## delafossite silver indium oxide
PBEsol results
modulus of rigidity (Hill average): 31.58 GPa
Hill-averaged Young's modulus: 87.38 GPa
single-crystal elastic constant C11: 172.7 GPa
single-crystal elastic constant C12: 73.93 GPa
single-crystal elastic constant C13: 90.44 GPa

## rhombohedral germanium(II) telluride
PBEsol results
modulus of rigidity (Hill average): 33.41 GPa
Hill-averaged Young's modulus: 79.96 GPa
single-crystal elastic constant C11: 106.6 GPa
single-crystal elastic constant C12: 18.14 GPa
single-crystal elastic constant C13: 25.62 GPa
expt.: shear modulus = 23.4 GPa (ultrasonic pulse-echo time of flight), Young's modulus = 50.9 GPa (resonant ultrasound spectroscopy at room temperature)

## CaMgGe in F-43m
PBEsol results
modulus of rigidity (Hill average): 30.50 GPa
Hill-averaged Young's modulus: 74.32 GPa
highest phonon frequency at q = 0 for the cell used in the calculation: 277.0 cm^-1
Mg$_{2}$Ge–Ca$_{2}$Ge mixing energy (Fm$\bar{3}$m endmembers as reference): -63.89 meV atom⁻¹
VRH Poisson's ratio: 0.218
longitudinal sound velocity v$_{l}$ (polycrystalline): 5.303 km s⁻¹

## B2 AgMg
PET-OMAD-S (machine-learned potential) results
modulus of rigidity (Hill average): 27.13 GPa
Hill-averaged Young's modulus: 71.72 GPa
single-crystal elastic constant C11: 80.30 GPa
single-crystal elastic constant C12: 60.40 GPa
single-crystal elastic constant C44: 51.66 GPa
highest phonon frequency at q = 0 for the cell used in the calculation: 254.5 cm^-1
expt.: C11 = 85.35 GPa (beta', single crystal, 200 K), C12 = 56 GPa (B2, single crystal, 298 K), C44 = 48 GPa (B2, single crystal, 298 K)

## SiTaC2 in R-3m
PET-MAD-S 1.6 (machine-learned potential) results
modulus of rigidity (Hill average): 133.1 GPa
Hill-averaged Young's modulus: 341.4 GPa
single-crystal elastic constant C11: 453.1 GPa
single-crystal elastic constant C12: 173.5 GPa
single-crystal elastic constant C13: 122.4 GPa
single-crystal elastic constant C33: 623.8 GPa

## defect chalcopyrite Al$_{2}$HgSe$_{4}$
LDA results
modulus of rigidity (Hill average): 21.71 GPa
Hill-averaged Young's modulus: 55.34 GPa
single-crystal elastic constant C11: 58.60 GPa
single-crystal elastic constant C12: 27.15 GPa
single-crystal elastic constant C13: 34.59 GPa

## Hf4CN3 in Pm-3m
PET-OMAD-S (machine-learned potential) results
modulus of rigidity (Hill average): 170.1 GPa
Hill-averaged Young's modulus: 419.0 GPa
single-crystal elastic constant C11: 571.9 GPa
single-crystal elastic constant C12: 104.3 GPa
single-crystal elastic constant C44: 137.2 GPa
VRH Poisson's ratio: 0.232

## wurtzite zinc telluride
PBEsol results
modulus of rigidity (Hill average): 23.71 GPa
Hill-averaged Young's modulus: 61.49 GPa
single-crystal elastic constant C11: 84.51 GPa
single-crystal elastic constant C12: 37.61 GPa
single-crystal elastic constant C13: 27.29 GPa
single-crystal elastic constant C33: 99.83 GPa
expt.: ZnTe (F-43m): shear modulus = 23.5 GPa, Young's modulus = 61 GPa (literature aggregate value)

## GaIn$_{3}$P$_{4}$ in #115
PET-OMAD-S (machine-learned potential) results
modulus of rigidity (Hill average): 33.20 GPa
Hill-averaged Young's modulus: 85.77 GPa
single-crystal elastic constant C11: 119.0 GPa
single-crystal elastic constant C12: 32.07 GPa
single-crystal elastic constant C13: 54.43 GPa
single-crystal elastic constant C33: 97.51 GPa

## pyrite-type osmium(IV) sulfide in #205
PET-OMAD-S (machine-learned potential) results
modulus of rigidity (Hill average): 126.0 GPa
Hill-averaged Young's modulus: 311.7 GPa
single-crystal elastic constant C11: 429.2 GPa
single-crystal elastic constant C12: 81.54 GPa
single-crystal elastic constant C44: 101.4 GPa
VRH Poisson's ratio: 0.237

## magnesium dicarbide (MgC$_{2}$) in #139
PBEsol results
modulus of rigidity (Hill average): 35.26 GPa
Hill-averaged Young's modulus: 91.30 GPa
single-crystal elastic constant C11: 103.4 GPa
single-crystal elastic constant C12: 18.36 GPa
single-crystal elastic constant C13: 44.42 GPa

## Mg$_{2}$BaAs$_{2}$ in #12
PBEsol results
modulus of rigidity (Hill average): 34.97 GPa
Hill-averaged Young's modulus: 84.76 GPa
highest phonon frequency at q = 0 for the cell used in the calculation: 296.5 cm^-1
VRH Poisson's ratio: 0.212
longitudinal sound velocity v$_{l}$ (polycrystalline): 4.761 km s⁻¹
transverse wave speed c$_{T}$ in a polycrystalline solid: 2.878 km s⁻¹